DFT results

rock salt BaSe (+1.6% (001) biaxial strain) was studied in rev-vdW-DF2 (remark: without LO-TO splitting), where its top optical phonon equals 114 cm-1. Experiment gives unstrained BaSe (Fm-3m) a highest zone-centre phonon of 100 cm⁻¹ (infrared reflection TO mode).
Within MACE-MPA-0 (machine-learned potential), Sc₃LaO₆ [R3, #146] is found to have a volume of 13.0 Å³/atom.